Calculated properties

| formula | symmetry | system | expt. | theory | volume per atom [Å³/atom] |
|---|---|---|---|---|---|
| Nb3 Ru1 | Fm3̄m, cubic | at a pressure of 5 GPa | - | CHGNet 0.3.0 (machine-learned potential) | 16.6 |
| hcp titanium | - | uniaxial strain ∥ [112̄0]: +1% | unstrained Ti (P63/mmc): volume 17.64 Å³/atom (diffraction) | GFN1-xTB (tight binding) | 18.4 |
| Al2 Ru1 | I4/mmm, tetragonal | - | - | HISS | 13.5 |
| GeS₂ (germanium(IV) sulfide) | P3₁21, trigonal | - | GeS2 (I-42d): volume 22.88 Å³/atom (diffraction) | DFT-HSE06 | 23.6 |